[r2SCAN+D3(BJ)-ATM] NaBiSn2O6 (R3) (remark: without LO-TO splitting): ω_max(Γ) = 743 1/cm
[HSE06] NaHS (P21/m): V/N = 17.3 Å^3/atom
[sX-LDA] tetragonal KHI2 (I4/mcm, no. 140): calculated energy gap = 4.31 eV
[optPBE-vdW] tetragonal MoWNbTa (I4/mmm, no. 139), -1% biaxial strain in the (001) plane: D(E) averaged from about 0.2 eV below to about 0.2 eV above EF = 0.630 states/eV per atom, elastic strain energy = 4.580 meV atom⁻¹, half-trace of the in-plane stress tensor (compression negative) = -4.062 GPa
[SCAN+rVV10] TaPtSi (P63mc): V/N = 15.0 Å^3/atom
[PBEsol] tetragonal BiZrTi (I4/mmm, no. 139): enthalpy of formation = -0.23 eV atom⁻¹
[HSE06] tetragonal ZnFr2F5 (P4/mmm, no. 123): enthalpy of formation = -2.22 eV atom⁻¹
[HSE06] BaNb2O6 (C2/m): calculated energy gap = 5.08 eV; vs experimental value: BaNb2O6 (C2221): band gap = 3.84 eV (powder, diffuse reflectance)
[TASK] monoclinic magnesium telluride (C2/m, no. 12): calculated energy gap = 3.51 eV; vs experimental value: MgTe (F-43m): band gap = 3.5 eV (quoted in the Experimental column of Table 1)
[MACE-MPA-0 (machine-learned potential)] tetragonal AgIrSc2 (P4/mmm, no. 123) (remark: without LO-TO splitting): ω_max(Γ) = 239 1/cm
[AM05] tetragonal CoIrCaSi2 (I-4m2, no. 119): enthalpy of formation = -0.80 eV atom⁻¹
[HSE06] LiYPdSn (F-43m): calculated direct band gap = 1.069 eV
[r2SCAN+rVV10] MnPtS4 (P-1): G_VRH = 26.00 GPa, modulus of elasticity (Hill average) = 64.33 GPa, highest Gamma-point phonon wavenumber of the calculated cell = 355.8 1/cm, largest single-site spin moment (m_max) = 3.091 μB, Voigt-Reuss-Hill Poisson ratio ν_VRH = 0.237
[MACE-MPA-0+D3(BJ) (machine-learned potential)] orthorhombic AlGaB2As4 (Amm2, no. 38): G_VRH = 37.12 GPa, modulus of elasticity (Hill average) = 96.62 GPa, Voigt-Reuss-Hill Poisson ratio ν_VRH = 0.301, hardness (Vickers, empirical estimate) = 5.605 GPa, aggregate compressional wave velocity VP = 5.186 km/s, transverse sound velocity vt of the polycrystalline aggregate = 2.765 km/s
[r2SCAN] trigonal Al2InP3 (P3m1, no. 156): a-axis lattice constant = 3.967 angstrom, lattice constant c = 9.741 angstrom, density = 3.273 g cm⁻³, average nearest-neighbor distance ⟨dNN⟩ = 2.391 angstrom, d_min(Al–first shell) = 2.351 angstrom, first-shell Al bond distance (max.) = 2.409 angstrom
[LDA] NbNiCd (F-43m): V/N = 16.7 Å^3/atom
[PBEsol] tetragonal BaZn2GeGa (I4mm, no. 107): density = 6.507 g cm⁻³, average nearest-neighbor distance ⟨dNN⟩ = 2.749 angstrom, a-axis lattice constant = 4.421 angstrom, lattice constant c = 10.72 angstrom, mean distance d_avg of the 5 nearest atoms from the Ga site = 2.591 angstrom
[PBEsol+SOC] trigonal Mg5CdS4Te2 (P3m1, no. 156) (remark: doubtful: it includes the strain energy of another functional's geometry): enthalpy of formation = -1.04 eV atom⁻¹
[LDA] Rh3Si (P4/mmm) (remark: doubtful): enthalpy of formation = -0.41 eV atom⁻¹
[HSEsol+SOC] rhombohedral ordered HgSe0.6Te0.4 (R3m, no. 160): calculated energy gap = 0.00 eV
[B3PW91] monoclinic InSbV2O8 (P2, no. 3), on the lattice of BiSbV2O8: calculated energy gap = 3.53 eV
[r2SCAN] HfFeIrAl (F-43m), on the lattice of HfFeIrIn (remark: doubtful: the run may have ended in a false, metastable or unconverged electronic or spin state): largest single-site spin moment (m_max) = 2.099 μB
[mBEEF] triclinic ordered BaSe1.5S0.5 (P1, no. 1): hole effective mass mh* harmonically averaged over directions = 1.306 mₑ
[HSE06] HfZr2Ru3 (P4/mmm), -4.5% uniaxial strain along [001], other dimensions held (remark: without LO-TO splitting): ω_max(Γ) = 306 1/cm